When Pt₃AuBi₂Sn₂ (P3m1) is calculated with PBE, the mass per unit volume is 12.94 g cm⁻³, the average nearest-neighbor distance is 2.789 angstrom, the unit cell dimension a is 4.368 angstrom, the lattice parameter c is 11.17 angstrom, the average nearest-neighbor distance around Pt (CN = 8) is 2.838 angstrom and the average nearest-neighbor distance around Au (CN = 8) is 2.930 angstrom.

When γ-GaSe is calculated with HSE06@PBE, the computed electronic band gap is 1.7 eV. In experiments on it, the band gap is 2.0 eV.

When a neutral Te vacancy (next to 3 Sb) in GeSb₂Te₄ (R3m) (periodic cell with 28 atoms) is calculated with GLLB-SC, the computed max. energy gap near EF is 0.288 eV and the computed E_LUMO − E_HOMO is 0.288 eV.

We ran HSE06 on the alpha-V₂O₅ (010) surface (Pmmn) (film 5.8 angstroms in thickness) and found that its computed electronic band gap is 2.9 eV. Measurements on bulk V2O5 (Pmmn) find a band gap of 2.1 eV.

We ran HSEsol on Sc₂AlN₃ (P3̄m1) and found that its computed lowest direct band-gap energy E_dir is 3.001 eV.

We ran revPBE+D3(BJ) on Bi₃SbTe₆ (Cm) and found that its computed max. energy gap near EF is 0.236 eV and its computed E_LUMO − E_HOMO is 0.236 eV.

We ran PET-MAD-S 1.6+D3(BJ) (machine-learned potential) on SnPtS₂Se₂ (Pm) (remark: without LO-TO splitting) and found that its top zone-centre optical mode is 311 1/cm.

We ran PBE on the NaAg₄Br₅ (100) surface (C2/m) (film 6.0 angstroms in thickness) and found that its specific surface energy is 0.2 J m⁻².